How well do first-principles methods describe Na6CdS4 (P63mc)?

### Band gap
| source | value | notes |
|---|---|---|
| DFT-PBEsol | 1.94 eV | calculated |
| DFT-HSE06 | 3.03 eV | calculated |
| SOGGA | 1.91 eV | calculated |
| DFT-r2SCAN | 2.59 eV | calculated |
| measured | 2.92 eV | diffuse reflectance |

### Lattice constant c
| source | value | notes |
|---|---|---|
| DFT-r2SCAN | 6.961 Å | calculated |
| measured | 6.973 Å | hexagonal |

### Lattice constant a
| source | value | notes |
|---|---|---|
| DFT-r2SCAN | 9.106 Å | calculated |
| measured | 9.124 Å | hexagonal |